vdW-DF2 predicts that cubic WO2 [Fm-3m] has a V/N of 11 Å3/atom. In the lab, WO2 (P21/c) shows a volume of 11.09 Å³/atom (diffraction).
DFT-PBEsol predicts that orthorhombic ordered Sn0.5Ge0.5O2 [Cmmm] has a V/N of 11 Å3/atom.
DFT-r2SCAN gives cubic Sn3CdS4 [P-43m] a V/N of 32 Å3/atom.
DFT-PBEsol predicts that LaNd2SnO [P4/mmm] (+1% biaxial strain in the (001) plane) has a V/N of 24 Å3/atom.
DFT-PBEsol predicts that HfCuSn [P-62m] has a V/N of 18 Å3/atom.
DFT-PBEsol gives trigonal CsNaCd2Sb2 [P-3m1] (-1.5% uniaxial strain along [1-100]) a V/N of 31 Å3/atom.
DFT-PBEsol gives rhombohedral B5P2BiSb2 [R3m] a V/N of 16 Å3/atom.
DFT-PBEsol predicts that trigonal TiCo2RuSi5 [P3m1] has a V/N of 14 Å3/atom.
DFT-r2SCAN gives TiMoCo6 [P4/mmm] (P4/mmm order with 67% unlike pairs) a V/N of 11 Å3/atom.
DFT-PBEsol predicts that cubic Mg2RuH6 [Fm-3m] (+1% uniaxial strain along [111]) has a V/N of 8 Å3/atom.
DFT-PBEsol gives pyrite-type SiO2 [Pa-3] a V/N of 7 Å3/atom. In experiments on SiO2 (P3221), the volume is 12.57 Å³/atom (diffraction).
PET-MAD-S 1.6 (machine-learned potential) predicts that rhombohedral Al7Bi3As2Sb2 [R3m] has a V/N of 29 Å3/atom.
MACE-MPA-0 (machine-learned potential) predicts that Mg2La2Sb2C [I4/mmm] has a V/N of 25 Å3/atom.
MACE-MPA-0 (machine-learned potential) gives orthorhombic Mn3Cu [Pmmn] (-1.5% uniaxial strain along [001]) a V/N of 12 Å3/atom.
SOGGA predicts that InGa5P2Sb4 [P3m1] (+1.5% biaxial strain in the (0001) plane) has a V/N of 27 Å3/atom.
DFT-PBEsol gives tetragonal Mg2SnZn2Te5 [I-4m2] a V/N of 33 Å3/atom.